[r2SCAN+rVV10] tetragonal SnO, atomically thin sheet, N = 5 layers: computed direct gap E_g,dir = 1.999 eV [expt.: bulk SnO (P4/nmm): smallest direct gap = 2.27 eV]
[r2SCAN] monoclinic TaVO5 [P2_1/m], point defect N_O (next to 1 V), dopant: N, 5%: M_tot per cell = 1 μ_B, largest atomic spin magnetic moment = 0.511 μ_B
[PBEsol] NaBi, film, in (110) orientation,, ~12 Å thick ({100} of the parent cubic lattice), outermost Na replaced by Ag: mean NN distance = 3.116 Å, vertical height h between the lowest and highest atoms = 9.765 Å, distance from a substituent to the closest unsubstituted atom of the slab = 2.930 Å
[HSE06] wurtzite InN [P63mc], (11-20) surface, 10.6 Å film: ionisation energy = 5.9 eV
[PBEsol] Mg3La [Fm-3m], Zr substituting for La, 1 in 8: cell parameter a = 7.373 Å, average distance from the dopant site to its 8 nearest neighbors = 3.051 Å, volumetric strain based on volume per atom = -2.129 %
[PBE] TiSi2, film, in (010) orientation,, ≈10 Å thick, Si → Ge substitution at the outermost Si sites: density of states within about 0.2 eV of the Fermi energy = 0.522 states/eV per atom
[PBE] tetragonal Pb2TiVO6 [P4/mmm] (remark: doubtful: it includes the strain energy of another functional's geometry): E_f = -2.0 eV/atom
[PET-OMAD-S (machine-learned potential)] monoclinic LiAgTa2Te6 [C2/m]: B_0 = 53 GPa
[LDA] monoclinic LaYSc2O6(010) slab [Cm], 5.2 Å thick film: computed direct gap E_g,dir = 2.980 eV
[HSEsol] trigonal SnSi2CGe2 [P3m1], point defect Bi_Ge (3-fold site), -2% biaxial strain in the (0001) plane (indexed on the ordered cell), 1 in 8 (remark: doubtful): M_tot per cell = 0.000 μ_B, largest atomic spin magnetic moment = 0.000 μ_B
[MACE-MPA-0 (machine-learned potential)] tetragonal Ga2AsN [P-4m2]: volume per atom = 17 Å³/atom
[r2SCAN+rVV10] SnPtS2Se2 [C2/m], sheet, 1 layer (remark: doubtful: it includes the strain energy of another functional's geometry): E_f = -0.4 eV/atom
[PBE] TaGeSi [P3212]: density of states within about 0.4 eV of the Fermi energy = 0.304 states/eV per atom
[revTPSS] monoclinic ZrO2(010) slab [P2_1/c], 10.5 Å thick film: ionisation energy = 3.5 eV
[PBEsol] monoclinic Ba2LaNbO6(010) slab [C2/m], 12.1 Å thick film: E_surf = 1.0 J m-2
[PBEsol] Rb2Pd3Se4 [Fddd]: E_f = -0.7 eV/atom
[PBEsol] tetragonal Na2ClF [P4/mmm]: formation energy referenced to the Fm-3m phases of NaF and NaCl = 127.8 meV/atom
[r2SCAN] orthorhombic HfZrN2 [Pmma], point defect C_N (next to 4 Hf and 2 Zr), site fraction 1/16: density of states within about 0.4 eV of the Fermi energy = 0.234 states/eV per atom
[PBEsol] tetragonal Ca4SiGe(101) slab [P4/mmm], 4.1 Å thick film: electron affinity χ = 2.2 eV
[PET-OMat-S (machine-learned potential)] zinc-blende FeN(110) slab [F-43m], 7.5 Å thick film: E_surf = 1.4 J m-2
[LDA] ZnGeBr6 [R3], sheet, 1 layer: ionisation energy = 7.1 eV
[r2SCAN] cubic V4GaS8: magnetic moment per atom = 0.4 Bohr magnetons per atom [expt.: saturation moment per atom = 0.062 μB]
[PBEsol] AlB2, film, in (10-11) orientation,, ca. 12 Å thick: cell parameter a = 3.001 Å, lattice parameter b = 8.333 Å, mean NN distance = 1.906 Å, vertical height h between the lowest and highest atoms = 10.54 Å
[revPBE] CdTe(110) slab, 11.6 Å thick film: electron affinity χ = 3.7 eV [expt.: CdTe (F-43m): electron affinity = 4.28 eV]
[LDA] orthorhombic WMo2(010) slab [Cmmm], 13.2 Å thick film: work function φ = 5.0 eV
[PBE] monoclinic Zr2SnPtS8 [C2/m] (remark: doubtful): directionally averaged hole effective mass (harmonic mean) = 0.726 m_0
[LDA] trigonal SiC [P3m1], point defect B_C (site 2 of 5), site fraction 1/20: computed maximum bandgap in the neighbourhood of the Fermi energy = 1.194 eV, computed energy gap between occupied and unoccupied states = 0.000 eV [expt.: undoped SiC (4H, P63mc): band gap = 3.23 eV (300 K)]
[AM05] tetragonal Pb2ZrTiO6 [P4mm], neutral point defect V_Pb, 30 atoms per supercell, pure elements as reference (remark: doubtful: it includes the strain energy of another functional's geometry): ΔE_f = 4.1 eV
[PBEsol] YCl, point defect S_Cl in a sheet, dopant: S, 25% (remark: doubtful): work function φ = 3.9 eV
[PBE+D3(BJ)] trigonal HgCd2S2Se(11-20) slab [P3m1], 8.4 Å thick film: ionisation energy = 5.7 eV
[LDA (VWN)] Ru4IrCu3Al6 [Amm2]: density of states within about 0.4 eV of the Fermi energy = 0.495 states/eV per atom
[PBEsol] PdSi, film, in (100) orientation,, ≈11 Å thick, Si → Al substitution at the outermost Si sites: work function φ = 4.3 eV